Calculated properties

We ran DFT-LDA on Ti2ZnN MAX phase (+2% biaxial strain in the (0001) plane) and found that its frequency of the lowest Γ-point optical mode (negative values denote imaginary frequencies) is 90.65 cm⁻¹.

When WNi (P4/mmm) (on the lattice of WIr) is calculated with LAK, the magnetization M is 0.43 Bohr magnetons per atom.

When BaSr3S4 (P4/mmm, #123) is calculated with DFT (PBEsol), the calculated Eg is 2.14 eV.

When Li2ClBr (P-4m2, #115) (at 0.5 GPa) is calculated with r2SCAN+D3(BJ), the calculated Eg is 5.99 eV.

We ran DFT (PBEsol) on Na2HgTe2 (P21/m) (on the lattice of In2HgTe2) and found that its frequency of the lowest Γ-point optical mode (negative values denote imaginary frequencies) is -94.93 cm⁻¹.

When VMoSi (Ima2, #46) (on the lattice of TiMoSi) is calculated with DFT (PBEsol), the electron-phonon coupling strength λ is 0.722 and the electron mean free path λ (300 K) is 1.951 nm.

We ran GW (G0W0 from PBE) on L12 TiAl3 (-0.5% uniaxial strain along [110]) and found that its density of states within about 0.2 eV of the Fermi energy is 0.616 states/eV per atom and its Fermi-surface average of vF is 5.281 10⁵ m/s.

When Mg3ZnSe4 (Cmmm) is calculated with vdW-DF3-opt2 (remark: doubtful), the reciprocal of the direction-averaged inverse hole effective mass is 0.579 mₑ.

We ran r2SCAN+rVV10 on Sc3Tl2InSe6 (C2/m, #12) and found that its cell volume per atom is 25.4 Å³/atom.

We ran HSE06+BSE on K2PCl5 (I4mm, #107) and found that its binding energy of the first direct exciton is 1.235 eV, its energy of the first bright exciton is 3.115 eV and its index of refraction at 589 nm (excitons included) is 2.041.

When AlP (P42/mnm, #136) (+3% biaxial strain in the (100) plane, other dimensions held) is calculated with DFT (PBEsol) (remark: without LO-TO splitting), the highest Γ-point phonon frequency is 421 cm⁻¹.

We ran DFT (PBEsol) on MnPt2 (Immm, #71) (remark: not the ground state; without LO-TO splitting) and found that its highest Γ-point phonon frequency is 226 cm⁻¹.

When Pb2CdSnTe4 (P4mm, #99) (-0.8% biaxial strain in the (110) plane) is calculated with DFT (PBEsol), the cell volume per atom is 30.8 Å³/atom.

We ran DFT (PBEsol) on BaZn2Ni (R3m, #160) and found that its formation energy from the elements is -0.18 eV atom⁻¹.

Experiment gives unstrained IrO2 (rutile, P42/mnm) a highest zone-centre phonon of 752 cm⁻¹ (Raman scattering). We ran DFT (PBEsol) on rutile-type IrO2 (+2.25% shear strain between [100] and [001]) (remark: without LO-TO splitting) and found that its highest Γ-point phonon frequency is 751 cm⁻¹.

We ran rVV10 on Mo3S3Se2Te (Cm) (+1.5% biaxial strain in the (001) plane) and found that its cell volume per atom is 21.2 Å³/atom.

When Ga6P3As2Sb (P3m1, #156) is calculated with r2SCAN meta-GGA (remark: without LO-TO splitting), the highest Γ-point phonon frequency is 372 cm⁻¹.

When NaInTe2 (R-3m, #166) is calculated with DFT (PBEsol), the frequency of the lowest Γ-point optical mode (negative values denote imaginary frequencies) is 58.79 cm⁻¹.

As measured, CaTaN2 (R-3m) has a formation enthalpy of -643.7 kJ/mol (powder, high-temperature oxide melt drop solution calorimetry). We ran HSE06 hybrid DFT on CaTaN2 (R-3m, #166) (remark: doubtful: it includes the strain energy of another functional's geometry) and found that its formation energy from the elements is -1.26 eV atom⁻¹.

We ran r2SCAN meta-GGA on Mo2NiRh (Pmm2, #25) and found that its electron-phonon coupling strength λ is 0.413 and its electron mean free path λ (300 K) is 5.413 nm.

We ran rVV10 on ZrPtS4 (Cm, #8) and found that its formation energy from the elements is -0.83 eV atom⁻¹.

We ran HSE06 hybrid DFT on Mo2InC (R3m, #160) and found that its cell volume per atom is 14.3 Å³/atom.

We ran MS0 on CaCuSb (P63/mmc, #194) (on the lattice of CaCuAs) and found that its density of states within about 0.2 eV of the Fermi energy is 0.235 states/eV per atom.

When PtCu2Al (F-43m, #216) is calculated with MACE-MPA-0 (machine-learned potential) (remark: without LO-TO splitting), the highest Γ-point phonon frequency is 260 cm⁻¹.

When antiperovskite Li3SeH is calculated with mBEEF, the cell volume per atom is 11.8 Å³/atom.

We ran r2SCAN+D3(BJ) on K2LaYO4 (P2/m, #10) and found that its cell volume per atom is 17.1 Å³/atom.

When AgCu3Pt2 (P3m1, #156) is calculated with DFT (PBEsol), the K0 is 196 GPa.

When rutile-type OsO2 (+5.4% shear strain between [110] and [001]) is calculated with DFT-LDA, the density of states within about 0.2 eV of the Fermi energy is 0.534 states/eV per atom.

We ran r2SCAN meta-GGA on MgCdSi2As4 (I-4, #82) (-1.2% uniaxial strain along [110]) and found that its c-axis length is 10.90 Å, its mass per unit volume is 4.342 g cm⁻³, its nearest-neighbor distance averaged over all atoms is 2.423 Å, its shortest Mg–neighbor distance in the first coordination shell is 2.597 Å, its longest Mg bond length in the first coordination shell is 2.606 Å and its average strain perpendicular to the loading direction is 0.385 %.

We ran WC on Mo2Si (P4/nmm, #129) (on the lattice of Ti2Si) and found that its density of states within about 0.2 eV of the Fermi energy is 0.765 states/eV per atom.

When Zr4TiAg (P4/mmm) is calculated with PET-OMat-S (machine-learned potential), the frequency of the lowest Γ-point optical mode (negative values denote imaginary frequencies) is 68.84 cm⁻¹.

In the lab, Ga3AlN4 (alloy, P63mc) shows a band gap of 3.95 eV (film, 106 nm, 300 K, spectroscopic ellipsometry). When Ga3AlN4 (Amm2, #38) (-1.5% uniaxial strain along [001]) is calculated with DD-PBE0, the calculated minimum vertical band gap is 3.676 eV.